Simulation summary

formula & space group & system & functional & result & expt. \\
\hline
ordered In₀.₅Al₀.₅Sb & I4̄2d & +1% biaxial strain parallel to (001) & GGA-PBEsol & average volume per atom 32.1 Å³/atom & - \\
Ge2 Sb1 Sc1 Te5 & P3m1 & - & r2SCAN+rVV10 & computed minimum direct band gap 0.403 eV & - \\
rock salt ZnO & Fm3̄m & -1% biaxial strain parallel to (110) & GGA-PBEsol & average volume per atom 9.6 Å³/atom & unstrained ZnO (P63mc): volume = 11.80 Å³/atom (diffraction) \\
indium gallium zinc oxide (InGaZnO₄) & R3m & +1.5% biaxial strain parallel to (0001) & GGA-PBE & average volume per atom 12.3 Å³/atom & - \\